* triclinic NaAlP2Se3S3 (P1): HSE06+D3 average volume per atom 22.9 Å³ per atom
* trigonal Ti5MoC3N3 (P3m1): DFT (PBEsol) average volume per atom 9.7 Å³ per atom
* tetragonal SrAg2S2 (I41/amd), uniaxially strained by +2% along [110]: HSE06 hybrid DFT average volume per atom 24.5 Å³ per atom
* rhombohedral In4GaP3As2 (R3m), uniaxially strained by +3% along [11-20]: GFN1-xTB (tight binding) average volume per atom 26.2 Å³ per atom
* hexagonal lead(II) oxide (P63/mmc): r2SCAN meta-GGA average volume per atom 17.4 Å³ per atom; vs expt.: PbO (P4/nmm): volume = 19.64 Å³/atom (2 K, diffraction)
* trigonal Sb3AlN3P (P3m1): DFT (PBEsol) average volume per atom 18.6 Å³ per atom
* monoclinic Ba2MgInAu4Zn4 (C2/m): DFT (PBEsol) average volume per atom 22.1 Å³ per atom
* hexagonal FrLuTe2 (P63/mmc): DFT (PBEsol) average volume per atom 37.3 Å³ per atom
* orthorhombic TiCu3 (Pmmn), uniaxially strained by -1% along [010]: r²SCAN+D3(BJ)-ATM average volume per atom 12.4 Å³ per atom
* NiTi (P21/m): AM05 average volume per atom 13.3 Å³ per atom; vs expt.: volume = 13.69 Å³/atom (diffraction)
* orthorhombic RbKPdBr4 (Pmmm), pressure: 3 GPa: PET-MAD-S 1.6 (machine-learned potential) average volume per atom 30.3 Å³ per atom
* triclinic BeCu2GeTeSe3 (P1): r2SCAN meta-GGA average volume per atom 21.5 Å³ per atom